| Formula | Space group | System | Theory | Remark | Result | experiment |
|---|---|---|---|---|---|---|
| Rb2Co2NiS4(110) | #69 | thickness t = 9.8 Å | vdW-DF2 | - | largest atomic spin magnetic moment 1.605 μB | - |
| TaVGe | Pnma | Zr substituting for V, 25% Zr | AM05 | - | mean density of states in a window of roughly ±0.4 eV centred on E_F 0.440 states/eV per atom | - |
| CoAl6 | #2 | - | DFT-PBEsol | - | mean density of states in a window of roughly ±0.4 eV centred on E_F 0.424 states/eV per atom | - |
| alpha-As2Te3 | #12 | Mo_As (6-fold site), x_Mo = 12.5% | r²SCAN+rVV10 | - | a-axis lattice constant 14.48 Å; cell parameter along the b axis 4.037 Å; length of lattice vector c 9.972 Å; average distance from the impurity site to the 6 nearest atoms 2.809 Å; ΔV/V (per-atom volumes) -1.013 % | - |
| Au4In5Sn3 | Cm | - | DFT-PBEsol | - | mean density of states in a window of roughly ±0.4 eV centred on E_F 0.347 states/eV per atom | - |
| Ta3W3S6SbTe5 | #8 | pair in the middle configuration | HSE06+D3(BJ) | - | mean density of states in a window of roughly ±0.4 eV centred on E_F 0.242 states/eV per atom | - |
| CoNiCu(110) | #99 | thickness t = 3.5 Å | DFT-HSE06 | - | net magnetization 1.00 μ_B/atom | - |
| Rb2CaZn2Se4 | C2/m | (010) surface, 4.1 Å film | BEEF-vdW | doubtful: it includes the strain energy of another functional's geometry | surface energy σ 0.32 J/m² | - |
| Ba2GeSe4 | P21/m | P substituting for Se (site 2 of 3), 1 in 16 | MACE-MPA-0 (machine-learned potential) | doubtful | energy of substitution 1.83 eV | - |
| CaAg2Zn2(100) | #139 | thickness t = 8.2 Å | PET-MAD-S 1.6 (machine-learned potential) | - | surface energy σ 0.84 J/m² | - |
| Ni2V2O7 | #15 | - | DFT-r2SCAN | not the ground state | bulk modulus K 97 GPa | - |
| Fe2Ge | I4/mmm | - | DFT-PBEsol | - | mean density of states in a window of roughly ±0.2 eV centred on E_F 0.921 states/eV per atom; avg. Fermi velocity v_F 3.297 10⁵ m/s; spin polarization near the Fermi level -46.44 %; polycrystalline shear modulus in the Voigt-Reuss-Hill approximation 48.83 GPa; E_Hill 132.3 GPa; elastic stiffness constant C11 164.5 GPa | - |
| La2WO6 | Pmn21 | (100) surface, 11.0 Å film | TASK | - | electron affinity 3.34 eV | - |
| CoPt | #129 | - | DFT-r2SCAN | - | mean density of states in a window of roughly ±0.2 eV centred on E_F 0.894 states/eV per atom; avg. Fermi velocity v_F 3.966 10⁵ m/s; spin polarization near the Fermi level -65.78 %; largest atomic spin magnetic moment 2.070 μB | CoPt (P4/mmm): ordered moment = 1.7 μB (for Co, on a powder) |
| Ga4Al3N7 | Cm | In substituting for Ga (site 4 of 4), 1 in 8 | MACE-MPA-0 (machine-learned potential) | - | energy of substitution 1.47 eV | - |
| W2MoS6 | #8 | two-dimensional structure, 1-layer slab | r²SCAN+D3(BJ) | - | IP 5.98 eV | - |